At the MACE-MPA-0 (machine-learned potential) level, tetragonal ZrGeO4 (zirconium germanate) (P-4m2) shows a lowest ω_opt(Γ) (< 0 if imaginary) of -69.03 cm⁻¹.

According to PBE+D3(BJ), Li2P3 (C2/m) (at 1.5 GPa) has a longest Li bond length in the first coordination shell of 2.510 Å and a relative volume variation of -3.162 %.

At the DFT (PBEsol) level, rhombohedral Ta2CSi (R-3m) shows an a of 3.113 Å, a unit-cell parameter c of 19.78 Å, a crystal density of 12.06 g/cm³ and a ⟨dNN⟩ of 2.311 Å.

According to DFT (PBEsol), a two-dimensional structure of ordered Sn0.5Si0.5SSe (remark: doubtful) has an ionization energy of 5.67 eV.

According to DFT (PBEsol), tetragonal YLuAl2O6 (I-42m) has a volume of 9.9 Å3/atom.

At the DFT (PBEsol) level, monoclinic Ni3Cu3InBi (Pm) (+1% biaxial strain parallel to (001)) shows an a of 4.946 Å, a unit-cell parameter b of 4.263 Å, a unit-cell parameter c of 5.235 Å, a crystal density of 10.39 g/cm³, a ⟨dNN⟩ of 2.545 Å and a shortest In–neighbor distance in the first coordination shell of 2.614 Å.

According to DFT (PBE), brownmillerite Sr2In2O5 (-1% uniaxial strain parallel to [001]) has a ΔE vs. the undeformed cell of 0.658 meV atom⁻¹ and a uniaxial stress (tension positive) of -1.221 GPa.

According to r2SCAN+D3(BJ)-ATM, monoclinic In7P6As (Cm) has an electron effective mass m* of 0.07 m₀.

At the PBE+U level, Sr2Co2O5 (Cc) shows an E_form of -2.19 eV per atom.

At the DFT (r2SCAN) level, cubic YVO3 (Pm-3m) (remark: not the ground state; doubtful) shows a volume of 11.2 Å3/atom. Experiment gives YVO3 (Pnma) a volume of 11.14 Å³/atom (diffraction).

At the rev-vdW-DF2 level, tetragonal SrPd2P2 (I4/mmm) shows a volume of 17.9 Å3/atom. Measurements on it find a volume of 17.48 Å³/atom (diffraction).

At the DFT (PBEsol) level, tetragonal ordered Li3OCl0.5Br0.5 (P4/mmm) (+1% biaxial strain parallel to (001)) (remark: doubtful) shows a hole effective mass (harmonic mean over directions) of 1.122 m₀.